DFT results

When magnesium cadmium zinc oxide (MgCdZnO3) in P3m1 (-2% (11-20) biaxial strain) is calculated with LDA, the theoretical energy gap is 1.09 eV.
Experimentally, Cd0.25Zn0.75S (alloy, P63mc) has a band gap of 3.2 eV (film, optical absorption). When CdZn3S4 in P3m1 is calculated with RPBE, the theoretical energy gap is 1.68 eV.
We ran HSE06@PBE on cubic Rb2SnBr6 and found that its theoretical energy gap is 2.20 eV.
When lanthanum scandium aluminum oxide (La2ScAlO6) in P4/mmm (P = 2.5 GPa) is calculated with HSE03, the theoretical energy gap is 4.10 eV.